{"formula": "zinc-blende Si0.5Ge0.5", "case": "uniaxially strained by +2.25% along [110]", "xc": "PBEsol", "remark": "without LO-TO splitting", "highest-frequency Γ mode without LO–TO splitting [1/cm]": 406, "experimental value": "Si0.5Ge0.5 (diamond-type random alloy, Fd-3m): highest zone-centre phonon = 490 cm⁻¹ (film, 300 K, Raman scattering)"}
{"formula": "Ba2MnZn2As2O2", "sg": "I4/mmm", "case": "+1% (001) biaxial strain, out-of-plane dimension fixed", "xc": "r2SCAN", "remark": "without LO-TO splitting", "highest-frequency Γ mode without LO–TO splitting [1/cm]": 374}
{"formula": "Rb2Ca2SbBi", "sg": "P4mm", "case": "under uniaxial strain of +3% in the [100] direction, other dimensions fixed", "xc": "PBEsol", "remark": "without LO-TO splitting", "highest-frequency Γ mode without LO–TO splitting [1/cm]": 189}
{"formula": "zinc oxide", "case": "-3% (10-10) biaxial strain, out-of-plane dimension fixed", "xc": "PBEsol", "remark": "without LO-TO splitting", "highest-frequency Γ mode without LO–TO splitting [1/cm]": 570, "experimental value": "ZnO (P63mc): highest zone-centre phonon = 552 cm⁻¹ (the silent B1 mode, at 10 K, by inelastic neutron scattering, on a single crystal)"}
{"formula": "Sn3CGe2", "sg": "I-4m2", "xc": "HSE06", "remark": "without LO-TO splitting", "highest-frequency Γ mode without LO–TO splitting [1/cm]": 466}
{"formula": "SrZn2Bi2", "sg": "P-3m1", "xc": "PET-MAD-S 1.6 (machine-learned potential)", "remark": "without LO-TO splitting", "highest-frequency Γ mode without LO–TO splitting [1/cm]": 139}
{"formula": "ordered TiPTe0.5Se0.5", "sg": "Imm2", "case": "at the lattice parameters of Zr2P2TeSe", "xc": "PET-OMat-S (machine-learned potential)", "remark": "without LO-TO splitting", "highest-frequency Γ mode without LO–TO splitting [1/cm]": 406}
{"formula": "wurtzite indium phosphide", "case": "uniaxially strained by -2.4% along [11-20]", "xc": "GFN1-xTB (tight binding)", "remark": "without LO-TO splitting", "highest-frequency Γ mode without LO–TO splitting [1/cm]": 341, "experimental value": "unstrained InP (zinc blende, F-43m): highest zone-centre phonon = 302 cm⁻¹ (confocal micro-Raman)"}